Calculated properties

PBEsol gives BaPdCuGa (space group R3m) an atomic volume of 22.6 Å^3/atom. PBEsol predicts that Ti2RhPtSi2 (space group P-6m2) (in the Ti2RhPtGa2 lattice) has an avg. NN distance r_NN of 2.545 Å and a mean Si-site bond distance (CN = 11) of 2.722 Å. r²SCAN gives Y3AuNiCuAl3 (space group P-6) a resistivity ρ at 300 K of 34.3 micro-ohm cm. MACE-MPA-0 (machine-learned potential) predicts that Fe2AlV (space group Cmmm) has an atomic volume of 11.7 Å^3/atom. r²SCAN gives ScAuAg (space group I4mm) (-2% strain applied along the [110] axis) a lowest ω_opt(Γ) (< 0 if imaginary) of 106.4 cm-1. PBEsol predicts that IrPtSn4 (space group P4/mmm) has a heat of formation of -0.42 eV per atom. PBEsol predicts that Y6SbO12 (space group R-3) has a compression modulus of 157 GPa. PET-MAD-S 1.6 (machine-learned potential) predicts that Ag5Sn (space group R32) has an atomic volume of 18.3 Å^3/atom. PBEsol predicts that MoWGe4 (space group Cmmm) has a heat of formation of -0.14 eV per atom. LMBJ gives zincblende boron nitride a calculated minimum direct band gap of 10.35 eV. Experiment gives BN (hexagonal (layered), P63/mmc) a smallest direct gap of 6.42 eV (film, 300 K, photocurrent excitation spectroscopy). PBEsol gives YScIn2N4 (space group R-3m) (+1.6% uniaxial strain along [0001]) a strain energy E_s of 2.747 meV atom⁻¹ and a uniaxial stress (tension positive) of 4.615 GPa. PBEsol gives Mg4ZnO5 (space group I4/m) an atomic volume of 9.4 Å^3/atom. PBEsol predicts that two-layer pseudowollastonite (CaSiO3) (space group C2/c) (-1.2% uniaxial strain along [001]) (remark: without LO-TO splitting) has a highest Γ-point phonon frequency of 1148 cm-1. HSE06 predicts that Zr4PdAu (space group P4/mmm) has a D(E) averaged from about 0.2 eV below to about 0.2 eV above E_F of 0.457 states/eV per atom. r²SCAN+D3(BJ)-ATM gives Li6PO5I (space group F-43m) a heat of formation of -2.31 eV per atom. vdW-DF3-opt2 gives Cd6SeTe5 (space group R3) a heat of formation of -0.43 eV per atom. PBEsol gives NaLaTe2 (space group R-3m) an average ε_∞ of 7.405 and a n_avg (long-wavelength limit, mean over directions) of 2.721. r²SCAN+SOC predicts that KRbCrH5 (space group Pmmm) (remark: not the ground state; doubtful: it includes the strain energy of another functional's geometry) has an energy of mixing ΔE_mix (reference states: Rb2CrH5 and K2CrH5, both in space group P4/mmm) of -0.039 meV atom⁻¹. r²SCAN+D3(BJ) gives InAlSe2Te (space group Cm) a calculated band gap E_g of 0.00 eV. GW (G₀W₀@HSE06) predicts that potassium sulfite (space group P-3m1) has a calculated band gap E_g of 8.31 eV. r²SCAN predicts that LaAgAuSi2 (space group F222) has a D(E) averaged from about 0.4 eV below to about 0.4 eV above E_F of 0.245 states/eV per atom, a maximum phonon frequency at Γ (simulation cell) of 421.2 cm-1 and an energy of mixing ΔE_mix (reference states: LaAg2Si2 and LaAu2Si2, both in space group I4/mmm) of -13.90 meV atom⁻¹. SCAN gives Pd2AuGaSn (space group P3m1) a calculated band gap E_g of 0.00 eV. HSE06 gives cesium lead bromide (space group Cmcm) ((010)-plane biaxial strain: +3.6%) a calculated minimum direct band gap of 3.550 eV. r²SCAN+D3(BJ)+SOC gives Sc3HfZr2P6 (space group C2/m) a D(E) averaged from about 0.4 eV below to about 0.4 eV above E_F of 0.348 states/eV per atom. PBEsol gives manganese diantimonide (space group Pnnm) a total magnetic moment per atom of 0.34 Bohr magnetons per atom. HSE06 predicts that chalcopyrite cadmium silicon arsenide has a lowest ω_opt(Γ) (< 0 if imaginary) of 52.63 cm-1. PBEsol predicts that Mg2Sb2Se3SI2 (space group Cm) has an average ε_∞ of 9.700 and a n_avg (long-wavelength limit, mean over directions) of 3.115. LDA predicts that Re2CoSn3 (space group Cmmm) (on the lattice of Mn2CoSn3) has a D(E) averaged from about 0.2 eV below to about 0.2 eV above E_F of 0.836 states/eV per atom and a maximum local spin moment of 0.001 Bohr magnetons. r²SCAN gives BaAu2PbTe4 (space group I222) a heat of formation of -0.59 eV per atom. PBEsol predicts that B2NP (space group P3m1) (+1% biaxial strain in the (10-10) plane) has an atomic volume of 8.8 Å^3/atom. HSE06 gives GaBiO4 (space group Cmmm) (remark: without LO-TO splitting) a highest Γ-point phonon frequency of 733 cm-1. HSE06 gives K4Cu4SeS3 (space group Imm2) ((010)-plane biaxial strain: -2.4%) an atomic volume of 21.9 Å^3/atom.